Simulation summary

With HSE06, we obtain for orthorhombic Nb2Mo4RuPt (No. 47) a density of electronic states g(E) within roughly 0.2 eV on either side of the Fermi level of 0.847 states/eV per atom.

With HISS, we obtain for Ti3WIn2 (P4/mmm) a density of electronic states g(E) within roughly 0.2 eV on either side of the Fermi level of 0.431 states/eV per atom.

With PBEsol, we obtain for trigonal Pb3SSe2 (No. 164) a lowest Γ-point phonon frequency excluding acoustic modes (imaginary reported as negative) of 46.46 1/cm, an average κ_L at 300 K of 1.470 W/mK, a phonon thermal conductivity κ_ph in the plane normal to c at 300 K of 1.419 W/mK, a phonon thermal conductivity along the c-axis at 300 K of 1.573 W/mK and an isotopically pure lattice thermal conductivity κ_pure at 300 K, averaged over x, y and z of 1.474 W/mK.

Calculations on tetragonal NaTbO2 (No. 141) ((001) plane strained biaxially by -1%) with HSE06 yield a net magnetic moment μ of 1.50 μB per atom.

Calculations on orthorhombic LaYGa2 (No. 38) with HSE06 yield a calculated energy gap of 0.00 eV.

Calculations on La2CuZnN (P4/mmm) with r2SCAN yield a volume of 20.8 Å^3/atom.

Calculations on hexagonal Mn3Ge (P63/mmc) with BLYP yield a density of electronic states g(E) within roughly 0.2 eV on either side of the Fermi level of 1.415 states/eV per atom, a spin polarisation in the vicinity of the Fermi level of -7.90 % and a largest atomic spin magnetic moment of 2.741 Bohr magnetons. Measurements on it find an ordered moment of 2.4 μB (D0_19, for Mn, 77 K, composition Mn3.4Ge).

Calculations on YMoN3 (Cmcm) with PET-OMAD-S (machine-learned potential) yield a B_0 of 152 GPa.

With r2SCAN, we obtain for SrTiN2 (P4/nmm) a calculated direct band gap of 1.183 eV. In experiments on it, the band gap is 1.63 eV (polycrystal, optical absorption edge).

With OFR2, we obtain for orthorhombic Ru3Ir (No. 25) a density of electronic states g(E) within roughly 0.2 eV on either side of the Fermi level of 0.813 states/eV per atom and an average band velocity magnitude at E_F of 5.792 10⁵ m/s.

With HSE12s+SOC, we obtain for tetragonal Ti2NbSi2 (No. 127) (under uniaxial strain of +3% in the [110] direction, other dimensions fixed) a density of electronic states g(E) within roughly 0.2 eV on either side of the Fermi level of 0.366 states/eV per atom, a total energy per atom referenced to zero strain of 14.58 meV atom⁻¹ and a σ (uniaxial, tension positive) of 9.965 GPa.

Calculations on trigonal InGa5Bi6 (No. 156) ((0001) plane strained biaxially by -3%) with BEEF-vdW (remark: doubtful) yield a total energy per atom referenced to zero strain of 14.80 meV atom⁻¹.